Computed values

Compound & Symmetry & System & Theory & Remark & Average volume per atom [Å³ per atom] & experimental value \\
\hline
B2 AlNi & - & (111) biaxial strain, ε = +1.5% & DFT-LDA & - & 11.5 & unstrained AlNi (Pm-3m): volume 11.96 Å³/atom (diffraction) \\
trigonal ordered WS1.5Se0.5 & P-3m1 & - & PBE+D3(BJ) & - & 18.0 & - \\
cubic BiSe & Fm-3m & - & PBE+D3(BJ) & - & 28.1 & volume 26.87 Å³/atom (diffraction) \\
TaNb2VC3 & R3m & - & MACE-MPA-0 (machine-learned potential) & - & 11.9 & - \\
TaNbP2 & Imm2 & +1% uniaxial strain along [010] & GGA-PBEsol & - & 15.6 & - \\
InAl2GaP3Sb & P1 & - & r2SCAN meta-GGA & - & 23.7 & - \\
monoclinic Sb4Bi3Cl3 & C2/m & - & GGA-PBE & - & 33.5 & - \\
monoclinic Pb2SO5 & C2/m & - & GGA-PBEsol & - & 15.5 & volume 15.61 Å³/atom (diffraction) \\
rock-salt ScN & - & - & GGA-PBEsol & - & 11.1 & volume 11.46 Å³/atom (diffraction) \\
tetragonal AgCsO & I4/mmm & - & r2SCAN meta-GGA & - & 27.2 & volume 26.96 Å³/atom (diffraction) \\
PbVCO & P3m1 & - & GGA-PBE & - & 16.5 & - \\
tetragonal TaHfBa2O6 & P4/mmm & -2.4% strain applied along the [001] axis & PET-MAD-S 1.6 (machine-learned potential) & - & 13.9 & - \\
trigonal ordered Ga0.5Al0.5Sb & P3m1 & - & PET-OMat-S (machine-learned potential) & - & 30.2 & - \\
orthorhombic ordered CdS0.75Te0.25 & Amm2 & (010) biaxial strain, ε = +1% & GGA-PBE & - & 28.8 & - \\
TiO2-B & - & - & rigid-ion Morse (force field) & doubtful: it relaxed to a cell whose proportions differ from the given one's by over 8% & 12.2 & TiO2 (P42/mnm): volume 10.41 Å³/atom (diffraction) \\
rhombohedral SnAl2BaO6 & R32 & - & rigid-ion Morse (force field) & - & 11.1 & - \\